Ta2PbO6 (space group C2/c) by HSE06 -> volume 13 Å³/atom
Au5Sr7 (space group C2/m) by r2SCAN+rVV10 -> volume 34 Å³/atom
Mg2OSe (space group Pmmn) by r²SCAN -> volume 15 Å³/atom
Fe2B2O5 (space group P-1) by r2SCAN+U -> volume 10 Å³/atom
LiBO2 (space group I-42d) by rev-vdW-DF2 -> volume 7 Å³/atom; vs measured: LiBO2 (P21/c): volume 9.26 Å³/atom (diffraction)
Li5NbO5 (space group C2/m) by r²SCAN -> volume 10 Å³/atom
MgSrF4 (space group Cmc21) by r²SCAN -> volume 13 Å³/atom; vs measured: MgSrF4 (P21): volume 13.20 Å³/atom (150 K, diffraction)
Pt3Te2 (space group R32) by r2SCAN+rVV10 -> volume 21 Å³/atom